Simulation summary

AgNbO3 (silver niobate) (space group R-3, no. 148) by DFT-LDA => formation energy -2.27 eV per atom
Hf3PtS6Se2 (space group P3m1) by SCAN0 => calculated band gap 2.07 eV
IrBiSe (iridium bismuth selenide) (space group P213, no. 198), uniaxial [111] strain of -0.8% by r2SCAN meta-GGA => mean electron effective mass 0.27 electron masses
ZrSnO4 (zirconium tin oxide) (space group Pmm2, no. 25) by rigid-ion Morse (force field) => volume 12.4 Å³ per atom
HfAg (space group P4/nmm), +2.25% shear strain between [100] and [001] by CHGNet 0.3.0 (machine-learned potential) => energy relative to the unstrained cell 1.333 meV/atom, shear stress 0.878 GPa
Mn-Ga compound MnGa2 (space group I4/mmm, no. 139) by DFT (PBEsol) => density of states within about 0.2 eV of the Fermi level 0.476 states/eV per atom, mean Fermi velocity 2.868 10⁵ m/s, spin polarisation near the Fermi level -79.63 %, shear modulus (Hill average) 46.27 GPa, Young's modulus (Hill average) 125.6 GPa, elastic constant C11 177.9 GPa
Ba2OsCoO6 (space group Fm-3m) by WC (remark: not the ground state; doubtful: it includes the strain energy of another functional's geometry) => formation energy -1.87 eV per atom
Li2Ge2S3 (space group C2/m, no. 12), same cell size and shape as Li2Ge2Se3 by HSE06 hybrid DFT => mean distance to the nearest neighbour 2.358 Å, mean distance from the S site to its 6 nearest neighbours 2.674 Å
ZnPo (space group P63mc) by DFT-LDA => lowest optical phonon at the zone centre (negative if imaginary) 15.79 cm⁻¹
GeP2 (germanium diphosphide) (space group Pa-3, no. 205) by PBEsol+SOC (remark: doubtful: it includes the strain energy of another functional's geometry) => formation energy 0.02 eV per atom
ZrGeO4 (zirconium germanate) (space group R-3m, no. 166) by rigid-ion Morse (force field) => lowest optical phonon at the zone centre (negative if imaginary) -157.6 cm⁻¹
Pb4Cd2O4BrCl3 (space group P1), +1.5% biaxial strain in the (010) plane, other dimensions held by HSE06 hybrid DFT => calculated smallest direct gap 3.440 eV, hole mass (harmonic mean over directions) 1.472 m_e
LuOH (space group R-3m, no. 166) by DFT (PBEsol) => density 9.212 g/cm³, mean distance to the nearest neighbour 2.182 Å, lattice constant a 3.658 Å, lattice constant c 17.92 Å, mean distance from the Lu site to its 8 nearest neighbours 2.247 Å
AlIn2GaP3Sb (space group Pm, no. 6), biaxial ε∥ = +1.6%, (001) plane by HSE06 hybrid DFT => calculated smallest direct gap 1.068 eV, energy relative to the unstrained cell 5.908 meV/atom, mean in-plane stress, positive in tension 2.309 GPa
Au2HgSiSe3Te (space group Cm) by PET-MAD-S 1.6 (machine-learned potential) (remark: doubtful: it relaxed to a cell whose proportions differ from the given one's by over 8%) => lowest optical phonon at the zone centre (negative if imaginary) 30.55 cm⁻¹
KAgC2N2 (space group R-3m, no. 166), uniaxial [1-100] strain of -2% by AM05 => calculated smallest direct gap 3.606 eV
perovskite potassium zinc fluoride, biaxial ε∥ = +2.4%, (110) plane by PET-OMat-S (machine-learned potential) => volume 14.5 Å³ per atom [expt.: unstrained KZnF3 (Pm-3m): volume = 13.29 Å³/atom (diffraction)]
TlCrF6 (thallium chromium fluoride) (space group R-3, no. 148), biaxial ε∥ = +1.5%, (0001) plane by LDA+U => net magnetic moment 0.38 μB per atom
B2 TaRu by SCAN => density of states within about 0.2 eV of the Fermi level 1.480 states/eV per atom, mean Fermi velocity 3.417 10⁵ m/s
Sc4STe5 (space group C2/m, no. 12) by HSE06 hybrid DFT => density of states within about 0.2 eV of the Fermi level 0.094 states/eV per atom
Nb-Mo-Ru compound Nb3MoRu2 (space group P4/mmm, no. 123), uniaxial [001] strain of -0.75% by r2SCAN meta-GGA => energy relative to the unstrained cell 1.025 meV/atom, uniaxial stress, positive in tension -2.297 GPa
α-Bi2SeO5 by r2SCAN+D3(BJ) => formation energy -1.23 eV per atom [expt.: formation enthalpy = -1.2431 eV/atom (298.15 K, determinations scatter widely, none recommended, calorimetry)]
Hf3GeO (space group Cmcm) by r2SCAN meta-GGA => lattice constant a 3.467 Å, lattice constant b 10.97 Å, lattice constant c 8.412 Å, density 12.96 g/cm³, mean distance to the nearest neighbour 2.356 Å, shortest distance from Ge to its first shell of neighbours 2.693 Å
CsAgCdTe2 (cesium silver cadmium telluride) (space group I-4m2, no. 119) by WC => hole mass (harmonic mean over directions) 0.388 m_e, median energy of the optical transitions 4.005 eV